Calculated properties

Pb₃ZnS₃Se in Pm, #6 by PBEsol => directional harmonic mean hole mass ⟨1/m_h*⟩⁻¹ 0.616 m_e
ordered KIn₀.₅Ga₀.₅Se₂ in I4̄2m, #121 by PBEsol (remark: without LO-TO splitting) => top zone-centre optical mode 255 cm-1
ordered Ge₀.₅Si₀.₅O₂ in Cc, #9, +1.6% isotropic strain within the (001) plane by PBE => conduction-band effective mass 0.57 m_e
Ta₃W₂Cr₃N₄ in P4mm, #99, -1.2% isotropic strain within the (001) plane by PET-OMAD-S (machine-learned potential) => cell volume per atom 10.9 Å³/atom
MgZn₅O₆ in Cm, #8 by MACE-MPA-0 (machine-learned potential) (remark: without LO-TO splitting) => top zone-centre optical mode 549 cm-1
NiClI, freestanding sheet by LDA+U => maximum site-projected spin moment 1.525 μB
YScAl₂O₆ in P3̄m1, #164 by SevenNet-0+D3(BJ) (machine-learned potential) => frequency of the lowest Γ-point optical mode (negative values denote imaginary frequencies) 121.9 cm-1
GeSiC2 in P-4m2, -0.75% biaxial strain in the (001) plane by PBE => directional harmonic mean hole mass ⟨1/m_h*⟩⁻¹ 0.409 m_e, energy difference ΔE with respect to the unstrained lattice 1.476 meV/atom, mean biaxial stress (tension positive) -2.859 GPa
MgMnTe2 in P-4m2 by r2SCAN (remark: not the ground state) => maximum site-projected spin moment 4.399 μB
K₂Se₃ (potassium triselenide) in Pnma, #62, at the lattice parameters of K₂Te₃ by PBEsol => mean nearest-neighbour distance 2.818 Å, first-shell ⟨d⟩ at the Se site 2.421 Å
Ga₅AlP₆ in Cm, #8 by PBE => cell volume per atom 20.9 Å³/atom
AgAlO₂ (silver aluminum oxide) in R3̄m, #166 by PBEsol => cell volume per atom 10.4 Å³/atom; vs observed: AgAlO2 (P63/mmc): volume = 11.09 Å³/atom (diffraction)
Sn₆PbSi₃ in Cm, #8 by r2SCAN => cell volume per atom 30.7 Å³/atom
rocksalt silver(I) chloride in Fm3̄m, #225, +3% isotropic strain within the (110) plane by PBE => D_calc 5.314 g/cm^3, mean nearest-neighbour distance 2.789 Å, minimum distance from Ag to its nearest neighbors 2.789 Å, longest Ag–neighbour distance in the first coordination sphere 2.887 Å, (110) out-of-plane strain -4.128 %; vs observed: unstrained AgCl (Fm-3m): density = 5.56 g/cm³ (single crystal, 293 K)
ordered Sc₀.₅In₀.₅N in C2/m, #12, sheared by +2.25% between the [100] and [010] axes by PBEsol => computed minimum direct energy gap 1.396 eV
Mg3CdO4 in Pm-3m by PW91 => computed E_g 1.21 eV
cubic perovskite rubidium zinc fluoride by r2SCAN+D4 => cell volume per atom 13.8 Å³/atom; vs observed: RbZnF3 (P63/mmc): volume = 14.50 Å³/atom (diffraction)
Ag₂HgSiO₄ in Pc, #7, under uniaxial strain of +1.6% in the [010] direction by SevenNet-l3i5 (machine-learned potential) => energy difference ΔE with respect to the unstrained lattice 0.616 meV/atom, uniaxial stress (tension positive) 0.860 GPa
Sr₄AlSbO₈ in C2/m, #12 by vdW-DF-cx => conduction-band effective mass 0.47 m_e
ordered Si₀.₅Ge₀.₅ in P3̄m1, #164, +2.4% equibiaxial strain in (0001), other strain components zero by PBEsol => frequency of the lowest Γ-point optical mode (negative values denote imaginary frequencies) 54.35 cm-1
ordered ScIn₀.₅Ga₀.₅O₃ in P3̄m1, #164, under uniaxial strain of -1.5% in the [112̄0] direction by PET-MAD-S 1.6 (machine-learned potential) => energy difference ΔE with respect to the unstrained lattice 0.507 meV/atom, uniaxial stress (tension positive) -0.973 GPa
Hf₂Zr₅N₇ in C2/m, #12 by PET-OMat-S (machine-learned potential) => frequency of the lowest Γ-point optical mode (negative values denote imaginary frequencies) 101.8 cm-1
MgTe₂ (magnesium ditelluride) in R3̄m, #166 by PBEsol => cell volume per atom 32.3 Å³/atom; vs observed: MgTe2 (Pa-3): volume = 28.89 Å³/atom (diffraction)
ordered PbHf₀.₅Ti₀.₅O₃ in I4mm, #107 by HSEsol => computed E_g 3.36 eV
TaMo₂ in I4/mmm, #139 by PET-OMAD-S (machine-learned potential) => ΔH_f -0.15 eV atom⁻¹
ordered ScIn₀.₅Al₀.₅O₃ in R3, #146 by MACE-MPA-0 (machine-learned potential) => K_0 173 GPa
WSiC₂ in Pm, #6 by r2SCAN => average of the 4 shortest interatomic distances from the W site 2.062 Å
CuCrTe₂ in P4̄m2, #115, +2% strain along [100], no Poisson relaxation by PBEsol => computed E_g 0.00 eV
ordered W₀.₂₅Mo₀.₇₅S₂ in Imm2, #44 by TPSS => directional harmonic mean hole mass ⟨1/m_h*⟩⁻¹ 0.685 m_e
ordered Sn₀.₅Si₀.₅O₂ in Cmmm, #65, sheared by +1.8% between the [100] and [001] axes by HSE06@PBE => computed E_g 3.66 eV
ordered Cd₀.₆₂₅Hg₀.₃₇₅Te in Pm, #6, +3% isotropic strain within the (010) plane by LDA (remark: doubtful) => energy difference ΔE with respect to the unstrained lattice 11.77 meV/atom
Si7C6Ge in Cm by PET-OMAD-S (machine-learned potential) => cell volume per atom 11.9 Å³/atom